When LiTl2PuBr6 (#14) is calculated with r²SCAN+U, the magnitude of the spin contribution to the plutonium magnetic moment in the presence of SOC is 4.64 μB and the spin contribution to the total magnetic moment with SOC is 4.85 μB per formula unit.
We ran r²SCAN on Sc2CrC3 (Pbam) and found that its N(EF) is 0.34 per eV per atom.
When RbZnI3 (#36) is calculated with HSE, the computed energy band gap is 4.06 eV.
We ran r²SCAN on Na2Cu(CO3)(PO4) (P21/m) and found that its mean Bader effective charge QB of Na is 0.90 e, its mean Bader effective charge QB of Cu is 1.47 e, its mean Bader effective charge QB of C is 2.41 e, its mean Bader effective charge QB of P is 3.87 e and its mean Bader effective charge QB of O is -1.36 e.
When K2ZnSiSe4 (#70) is calculated with r²SCAN + SOC, the r2SCAN band gap with spin-orbit coupling is 3.04 eV.
We ran r²SCAN on Gd(CO3)F (#189) and found that its distance to the convex hull is 5 meV atom⁻¹, its cohesive energy is 6.35 eV per atom and its crystal density is 5.84 g/cm³.
When AlSCl7 (trichlorosulfonium tetrachloroaluminate) (#7) is calculated with r²SCAN + SOC, the spin-splitting energy ΔE (VB) is 6 meV and the spin-orbit-induced spin splitting in the conduction band is 2 meV.
We ran r²SCAN+U on MgCoO3 (#62) and found that its effective electron mass in the b direction is 0.95 m0, its electron effective mass along the c axis is 1.2 m0 and its electron effective mass along the a axis is 1.4 m0.
When La2Au3Zn4In (#115) is calculated with r²SCAN, the absorption cross section per particle volume (C_abs/V) for a small sphere immersed in water, 400 to 700 nm is 24 μm²/μm³ and the absorption cross section per particle volume (C_abs/V) for a small sphere immersed in water, 700 to 1350 nm is 5.0 μm²/μm³.
We ran r²SCAN on Mg3Hf2Ni2 (#65) and found that its color coordinate L* is 82, its redness (a*) is 2, its b* is 4 and its CIELAB chroma is 5.
When Mn3Sn(PO4)6 (#1) is calculated with r²SCAN+U, the electric field gradient (EFG) Vzz at tin nuclei is 1.35 ×10²¹ V/m² and the asymmetry parameter of the electric field gradient at Sn is 0.97.
When U2Ni2In (#127) is calculated with r²SCAN, the ωp is 1.70 eV, the root-mean-square Fermi velocity is 1.67 ×10⁵ m/s, the product of resistivity and mean free path is 31.8 ×10⁻¹⁶ Ω m², the lowest Drude plasma frequency is 1.52 eV, the largest intraband plasma frequency is 2.01 eV and the ρ × λ (best axis) is 23.8 ×10⁻¹⁶ Ω m².
When ordered Hf0.5Ti0.5Ni (#11) is calculated with r²SCAN (remark: metallic, and in good metals electrons carry most of the heat), the ratio of bulk to shear moduli (K/G) is 3.70, the longitudinal wave velocity is 4.79 km/s, the S-wave velocity VS is 2.13 km/s, the mean sound velocity vm is 2.41 km/s, the Debye temperature is 292 K and the minimum lattice thermal conductivity κ_min is 0.84 W m⁻¹ K⁻¹.
We ran r²SCAN on Ru2IrGa3 (#123) and found that its mean Bader basin volume V_Bader of Ru is 16.0 Å3, its mean Bader basin volume V_Bader of Ir is 18.2 Å3 and its mean Bader basin volume V_Bader of Ga is 10.4 Å3.
When PbSeO3 (P21/c) is calculated with r²SCAN shifted to the HSE06 gap, the index of refraction at 589 nm for light polarized 37° from the c-axis is 2.11, the nb(589 nm) is 2.11 and the index of refraction at 51° to the a-axis for a wavelength of 589 nm is 2.18. Experiment gives PbSeO3 (P21/m) a refractive index of 2.12 (mineral optics).
When C14H17ClN2OS2 (#2) is calculated with r²SCAN+rVV10, the N 2p orbital occupancy per atom is 3.3, the occupied N 2p band center relative to the valence band maximum is -5.83 eV, the S 3p orbital occupancy per atom is 4.1, the occupied S 3p band center relative to the valence band maximum is -2.31 eV, the Cl 3p orbital occupancy per atom is 5.1 and the occupied Cl 3p band center relative to the valence band maximum is -3.45 eV.
When Cs2CaPuBr6 (#225) is calculated with r²SCAN+rVV10, the total magnetic moment per atom is 0.60 Bohr magnetons per atom.
We ran r²SCAN on MgTiIrPt (#119) and found that its Fermi-level DOS projected onto Ti 3d orbitals (per eV per Ti atom) is 0.49, its Fermi-level DOS projected onto Ir 5d orbitals (per eV per Ir atom) is 0.17 and its Fermi-level DOS projected onto Pt 5d orbitals (per eV per Pt atom) is 0.12.
We ran r²SCAN on Y2Pd4ZnAl3 (#115) and found that its first-neighbor distance r(Pd–Al) is 2.45 Å, its first-neighbor distance r(Pd–Zn) is 2.54 Å and its first-neighbor distance r(Y–Pd) is 3.20 Å.
We ran r²SCAN+rVV10 on PdSnBi (F-43m) and found that its ωp is 6.85 eV, its root-mean-square Fermi velocity is 8.28 ×10⁵ m/s and its product of resistivity and mean free path is 9.43 ×10⁻¹⁶ Ω m².
When C14H9LaN2O10 (#2) is calculated with r²SCAN+rVV10, the electron effective mass in a direction tilted 8 degrees from the a axis is 3.0 m0, the electron effective mass at 19° from [1−1−1] is 12 m0 and the electron effective mass at 11° from [01−1] is 24 m0.
We ran r²SCAN on Pt3Ag2 (P-3m1) and found that its Fermi-level DOS projected onto Pt 5d orbitals (per eV per Pt atom) is 0.91 and its Fermi-level DOS projected onto Ag 4d orbitals (per eV per Ag atom) is 0.091.
We ran r²SCAN+rVV10 on the 121Sb Mössbauer spectrum of Ba2Pt3AgSb4 (P-4m2) and found that its average isomer shift relative to InSb is 0.30 mm/s.
When Ca8Mg2Ir (#12) is calculated with r²SCAN, the mean Bader effective charge QB of Ca is 1.11 e, the mean Bader effective charge QB of Mg is -2.55 e and the mean Bader effective charge QB of Ir is -3.77 e.
When TlAgNpCl6 (#163) is calculated with r²SCAN+U, the magnitude of CQ(Cl) is 10.5 MHz and the maximum chlorine nuclear quadrupole resonance (NQR) frequency is 5.53 MHz.
We ran r²SCAN on BaAlSiH (P3m1) and found that its electron density-of-states effective mass is 1.9 m0, its Nc at room temperature is 6.4e+19 per cm³, its energy separation between the two lowest conduction bands is 1.57 eV, its mh is 0.81 m0, its density of states effective mass of holes is 1.4 m0 and its effective valence band density of states (300 K) is 4.3e+19 per cm³.
When ordered Mg0.75Cd0.25Po (#215) is calculated with r²SCAN+rVV10, the distance to the convex hull is 3 meV atom⁻¹, the cohesive energy is 2.69 eV per atom, the crystal density is 5.78 g/cm³ and the formation energy per atom including spin-orbit coupling is -0.518 eV per atom.
We ran r²SCAN+U+rVV10 on AgMn5Br12 (#12) and found that its density of states effective mass of holes is 6.1 m0, its effective valence band density of states (300 K) is 3.7e+20 per cm³ and its valence-band separation Ev1 − Ev2 within the VBM spin channel is 0.02 eV.
We ran r²SCAN on Ni2Cu2Ga (#12) and found that its shear modulus μ is 53.9 GPa, its E-modulus is 147 GPa, its Poisson ratio (ν) is 0.36, its crystal density is 9.15 g/cm³, its B is 181 GPa and its universal anisotropy is 3.3.
We ran r²SCAN on Zr11Ni4Au9 (#65) and found that its computed fundamental gap including spin–orbit effects is 0.00 eV.
When Sc4BiAsTe2 (#10) is calculated with r²SCAN, the Re(ε) at 633 nm is 6.4 and the ε2 at 633 nm is 9.3.
When Ba2Mn2Bi2O (#194) is calculated with r²SCAN+rVV10, the compression modulus is 45 GPa.